Computed values

Formula; Symmetry; System; Functional; Remark; Result; experiment
ordered GeSe0.4Te0.6; #166; under 2 GPa pressure; HSE; -; calculated smallest direct gap 0.397 eV; -
alpha-Ta; -; -; LDA; -; bulk modulus 216 GPa; bulk modulus = 196 GPa (single crystal, 298 K, ultrasonic pulse superposition)
TaAl3; #139; at the lattice parameters of VAl3; GGA-PBE; -; "density of states within about 0.2 eV of the Fermi level 0.139 states/eV per atom; shear modulus (Hill average) 129.3 GPa; Young's modulus (Hill average) 312.7 GPa; elastic constant C11 315.0 GPa; elastic constant C12 136.4 GPa; elastic constant C13 89.31 GPa"; -
BaSi; #63; -; GGA-PBEsol; -; "density of states within about 0.2 eV of the Fermi level 0.345 states/eV per atom; mean Fermi velocity 2.969 10⁵ m/s"; -
zinc-blende GaN; #216; -; GGA-PBEsol; -; energy relative to the wurtzite structure 5.84 meV/atom; -
Bi2FeAlO6; P4/mmm; at 12 GPa; LAK; doubtful: the run may have ended in a false, metastable or unconverged electronic or spin state; net magnetic moment 0.25 μB per atom; -
Ba3ZrOsO7; #107; at the lattice parameters of Sr3ZrOsO7; r²SCAN+rVV10; doubtful: the run may have ended in a false, metastable or unconverged electronic or spin state; net magnetic moment 0.03 μB per atom; -
Fe3CoPt8; #10; -; LDA; not the ground state; "density of states within about 0.4 eV of the Fermi level 1.047 states/eV per atom; spin polarisation near the Fermi level -32.73 %; largest spin moment on one atom 2.933 μB"; -